{"compound": "trigonal CsTlI2 (cesium thallium iodide)", "space_group": "P-3m1, #164", "method": "SCAN", "mean electron effective mass [m_e]": 0.41}
{"compound": "monoclinic Au-Ag compound Au5Ag", "space_group": "P2/m, #10", "system": "+1.2% biaxial strain parallel to (001)", "method": "PBE", "remark": "doubtful", "energy relative to the unstrained cell [meV/atom]": 2.343}
{"compound": "Sn2GeSeTe2", "space_group": "P3m1", "method": "PBE", "volume [Å³/atom]": 29.7}
{"compound": "CsVSi2O6", "space_group": "Pmn21", "method": "PBE+U", "net magnetic moment [μB/atom]": 0.20}
{"compound": "orthorhombic Zn3MnSeTe3", "space_group": "Amm2, #38", "system": "at p = 1 GPa", "method": "LDA", "net magnetic moment [μB/atom]": 0.62}
{"compound": "trigonal GaAl2N3 (gallium aluminum nitride)", "space_group": "P3m1, #156", "system": "[11-20]–[1-100] shear strain: +1.5%", "method": "PBEsol", "calculated band gap [eV]": 2.89, "lab value": "GaAl2N3 (alloy, P63mc): band gap 4.87 eV (film, optical transmittance and reflectance)"}
{"compound": "SeBr", "space_group": "Aea2", "system": "at 8 GPa", "method": "r2SCAN", "mean electron effective mass [m_e]": 0.42}
{"compound": "trigonal ordered InTe0.25Se0.5S0.25", "space_group": "P3m1, #156", "method": "PBE+D3(BJ)", "volume [Å³/atom]": 30.3}
{"compound": "B11 CuTi", "system": "at p = 15 GPa", "method": "WC", "density of states within about 0.2 eV of the Fermi level [states/eV per atom]": 0.550, "mean Fermi velocity [10⁵ m/s]": 4.168}
{"compound": "YBaCuFeO5", "space_group": "P4mm", "system": "+3% uniaxial strain along [001]", "method": "LDA", "mean transverse strain [%]": -0.416}
{"compound": "WSeTe", "space_group": "P-6m2", "method": "r2SCAN+rVV10", "volume [Å³/atom]": 23.1}
{"compound": "ZnTeMoO6", "system": "2D slab", "method": "PBE0@PBE", "calculated band gap [eV]": 5.19}
{"compound": "rhombohedral CdInGaO4 (cadmium indium gallium oxide)", "space_group": "R3m, #160", "method": "SevenNet-l3i5 (machine-learned potential)", "volume [Å³/atom]": 13.3}
{"compound": "trigonal CuBiO2 (copper bismuth oxide)", "space_group": "P3m1, #156", "system": "at p = 16 GPa", "method": "PBE", "volume [Å³/atom]": 14.1}
{"compound": "Mg3PbF8", "space_group": "Pm-3m", "method": "PBE", "lowest optical phonon at the zone centre (negative if imaginary) [cm⁻¹]": -197.9, "mean electronic relative permittivity": 2.501, "long-wavelength refractive index (mean over directions)": 1.581, "birefringence (extraordinary less ordinary index)": 0.000}
{"compound": "tetragonal Pt-Zn-Ag compound Pt2ZnAg", "space_group": "P4/mmm, #123", "system": "-1% biaxial strain parallel to (001)", "method": "PBEsol", "volume [Å³/atom]": 14.8}